Sc3Ru3BP2 [P-62m], (10-10) facet, 16.9 Å thick film; r2SCAN; surface energy per unit area 2.18 J/m2
Au8Ag3 [C2/m], (100) surface, 13.2 Å film; PBEsol; DOS within ~0.2 eV of EF 0.275 states/eV per atom
Ag-Cu compound Ag5Cu3 [Pmm2]; LDA; DOS within ~0.4 eV of EF 0.275 states/eV per atom
copper bismuth fluoride (Cu2BiF8) [C2/m]; r2SCAN+D3(BJ); net spin moment 0.25 Bohr magnetons per atom
Ag-In compound AgIn8 [I4/mmm], (100) facet, 19.6 Å thick film; HSE06 (remark: doubtful: it includes the strain energy of another functional's geometry); surface energy per unit area 0.42 J/m2
Mo-Cu-Al compound Mo2CuAl9 [P312], neutral V(Al) (site 3 of 4), 36-atom simulation cell, with respect to the elemental phases; PBEsol; energy of formation 2.02 eV
NaBa2O6I [I4/mmm], F substituting for O, 1 in 18; r2SCAN; lattice parameter along the a axis 5.932 angstrom; lattice parameter c 8.413 angstrom; average distance from the dopant site to its nearest neighbor 2.105 angstrom; ΔV/V (per-atom volumes) 2.239 %
hafnium zirconium niobium sulfide (HfZrNb2S8) [C2/m], neutral V(S) (site 4 of 4), 24-atom simulation cell, with respect to the elemental phases; vdW-DF (remark: doubtful: it includes the strain energy of another functional's geometry); energy of formation 3.59 eV
calcium lanthanum nickel germanide (CaLaNi4Ge2) [P-6m2], (11-20) facet, 6.1 Å thick film; HSE06 (remark: doubtful: it includes the strain energy of another functional's geometry); surface energy per unit area 1.36 J/m2
strontium platinum palladium phosphide (Sr2Pt2Pd2P3) [I-4m2], (100) facet, 8.3 Å thick film; HSE06 (remark: doubtful: it includes the strain energy of another functional's geometry); surface energy per unit area 1.18 J/m2
barium gallium tin hydride (BaGaSnH) [P3m1], (11-20) facet, 4.5 Å thick film; r2SCAN; ionization energy 3.78 eV
Ag2Ga2S3O [C2]; SevenNet-l3i5 (machine-learned potential); polycrystalline transverse sound velocity 1.826 km/s; Debye temperature from elastic wave velocities 226.3 K
AgLiCdSiSe2S2 [P1]; r2SCAN; effective mass of electrons 0.23 m₀
barium calcium gold antimonide (BaCaAu2Sb2) [P-3m1], neutral V(Au), 24-atom simulation cell, with respect to the elemental phases; LDA (remark: doubtful: it includes the strain energy of another functional's geometry); energy of formation 0.96 eV
Mg-Y-Au compound Mg2YAu2 [I4/mmm], (100) facet, 6.1 Å thick film; PBEsol; DOS within ~0.2 eV of EF 0.624 states/eV per atom
platinum gallium silicide (Pt2GaSi) [P2_1/m], (001) facet, 6.2 Å thick film; r2SCAN; DOS within ~0.2 eV of EF 0.366 states/eV per atom
IrCo [R-3m], (10-11) surface, 9.1 Å film; r2SCAN (remark: doubtful: this method may have relaxed the cell to another structure than the given one); DOS within ~0.2 eV of EF 0.914 states/eV per atom; DOS spin polarization near EF -16.80 %; maximum local spin moment 2.180 Bohr magnetons
Sc-Zr-Ru-Fe compound ScZrRuFe [F-43m], (110) facet, 4.5 Å thick film; HSE06; DOS within ~0.2 eV of EF 0.527 states/eV per atom; DOS spin polarization near EF -14.17 %; maximum local spin moment 2.984 Bohr magnetons
titanium molybdenum niobium carbide (TiMo2NbC4) [C2/m]; PET-OMAD-S (machine-learned potential); bulk elastic modulus 293 GPa
HfMnPd6 [P63/mmc]; PET-OMat-S (machine-learned potential); bulk elastic modulus 186 GPa
barium aluminum oxide (BaAl4O7) [C2/c], neutral V(Al) (site 2 of 2), simulation box of 48 atoms; r2SCAN+D3(BJ); theoretical width of the largest electronic gap close to EF 3.492 eV; theoretical highest occupied to lowest unoccupied eigenvalue gap 0.465 eV
Ti-Ir-Co compound TiIrCo2 [P4/mmm], neutral V(Ti), 32-atom simulation cell, with respect to the elemental phases; r2SCAN (remark: doubtful: a missing or small moment may come from starting with too little spin, or none); energy of formation 4.82 eV
uranium silicide (U3Si) [I4/mcm], (101) facet, 9.7 Å thick film; HSE06 (remark: doubtful: it includes the strain energy of another functional's geometry); surface energy per unit area 1.80 J/m2
B2 PdCu [Pm-3m]; BEEF-vdW (remark: doubtful: the average over energy may be far from the value at the Fermi level itself, and can even change the other way); DOS within ~0.4 eV of EF 1.090 states/eV per atom
K3HSe2O8 [C2/m]; PBEsol; cell volume per atom 15.6 Å3/atom [observed: K3HSe2O8 (C2/c): volume 15.53 Å³/atom (diffraction)]
Y2Co4Si3P [P4mm], Al substituting for Co (next to 4 Si), 1 in 16; optPBE-vdW; DOS within ~0.4 eV of EF 0.636 states/eV per atom; DOS spin polarization near EF 7.14 %; net spin magnetisation per cell 2.24 Bohr magnetons; maximum local spin moment 0.320 Bohr magnetons
strontium lanthanum silver selenide (SrLaAgSe3) [P2_1/m], (100) facet, 22.9 Å thick film; r2SCAN; theoretical smallest direct gap 1.529 eV
Co [Fm-3m], (111) surface, 6.0 Å film; PBEsol+SOC; surface energy per unit area 2.50 J/m2 [observed: Co (Fm-3m): mean surface energy 2.282 J/m² (high temperature, near melting point)]
Mg-Ti-Au compound Mg2TiAu3 [P4/mmm]; HSE06; net spin moment 0.20 Bohr magnetons per atom
monoclinic La2SiO5, Nb(Si), sublattice concentration 1/4; vdW-DF (remark: doubtful: it includes the strain energy of another functional's geometry); substitutional energy 1.74 eV
Au-Al compound AuAl [P-6m2], Ge(Al), sublattice concentration 1/12; optB88-vdW; DOS within ~0.4 eV of EF 0.285 states/eV per atom
Sc-Ir-Cu compound Sc2IrCu [P4/mmm], neutral V(Ir), simulation box of 32 atoms; HSEsol; DOS within ~0.4 eV of EF 0.484 states/eV per atom